Within HSE06, Rb3KBr4F4 (Amm2) is found to have a calculated band gap of 3.58 eV.

Within HISS+SOC, Cs2Li3At5 (C2/m) is found to have a calculated smallest direct gap of 3.085 eV.

Within LDA (VWN), GeSbSe3 (R-3) (at the lattice parameters of SiSbSe3) is found to have a calculated band gap of 0.00 eV.

2H-BaNiO3 ((10-10)-plane biaxial strain: -0.75%) was studied in r2SCAN, where its lattice constant c equals 4.743 Å, its density equals 6.200 g/cm³, its mean distance to the nearest neighbour equals 2.053 Å, its shortest distance from Ba to its first shell of neighbours equals 2.811 Å, its longest distance from Ba to its first shell of neighbours equals 3.000 Å and its strain normal to the (10-10) plane equals 0.458 %. When unstrained BaNiO3 (2H hexagonal perovskite, P63/mmc) is measured, a = 5.64, c = 4.81 Å (powder, 300 K, XRD).